Calculated properties

| Compound | Space group | expt. | Functional | Result |
|---|---|---|---|---|
| perovskite-type RbNbO3 | Amm2 | volume = 13.63 Å³/atom (300 K, diffraction) | GGA-PBEsol | cell volume per atom 13.5 Å³/atom |
| LiLuTe2 | P3m1 | - | HSE | computed band gap E_g 2.02 eV |